Computed values

## HfTaInAl (space group P4mm)
DFT (r2SCAN) results
mean atomic volume: 18.9 A^3/atom

## TlIn3H4S4 (space group P1)
MACE-MPA-0+D3(BJ) (machine-learned potential) results
remark: doubtful: it relaxed to a cell whose proportions differ from the given one's by over 8%
mean atomic volume: 24.6 A^3/atom

## BaHfBi2 (space group R-3m), +2% biaxial strain in the (0001) plane
DFT (r2SCAN) results
mean atomic volume: 35.0 A^3/atom

## SrAg2PtGe (space group I4mm)
SG4 results
mean atomic volume: 20.6 A^3/atom

## Si3C (space group P-4m2), -0.8% biaxial strain in the (001) plane
Tersoff (force field) results
remark: doubtful: it relaxed to a cell whose proportions differ from the given one's by over 8%
mean atomic volume: 14.1 A^3/atom

## HfTaTi3Ir (space group R3m)
DFT (r2SCAN) results
mean atomic volume: 17.3 A^3/atom

## Ba3CaTa2O9 (barium calcium tantalate) (space group P-3m1)
DFT (PBEsol) results
mean atomic volume: 14.5 A^3/atom

## InSbTe3 (space group R3m)
optB88-vdW results
mean atomic volume: 33.4 A^3/atom

## MnIrCoPb (space group F-43m), at 12 GPa
DFT (LDA) results
mean atomic volume: 13.9 A^3/atom

## ZnInAlS4 (space group I-4), +1.5% biaxial strain in the (100) plane
PET-OMat-S (machine-learned potential) results
mean atomic volume: 23.7 A^3/atom

## K3ZnF6 (space group P-1), +3% biaxial strain in the (001) plane
r2SCAN+D3(BJ) results
mean atomic volume: 16.0 A^3/atom

## Mg3ZnZr4Bi4 (space group I4mm)
PET-OMat-S (machine-learned potential) results
mean atomic volume: 24.7 A^3/atom

## InAl3N3Sb (space group P3m1)
vdW-DF3-opt1 results
mean atomic volume: 15.8 A^3/atom

## Au2NiIn (space group I-4m2)
DFT (PBEsol) results
mean atomic volume: 16.1 A^3/atom

## Ba2SrLa3Ca6 (space group I4mm), -1.5% biaxial strain in the (110) plane
CHGNet 0.3.0 (machine-learned potential) results
mean atomic volume: 44.8 A^3/atom

## PdSe2 (palladium diselenide) (space group Pa-3), at 4 GPa
SG4 results
mean atomic volume: 18.5 A^3/atom
experiment: PdSe2 (Pbca) at ambient pressure: volume = 21.20 Å³/atom (diffraction)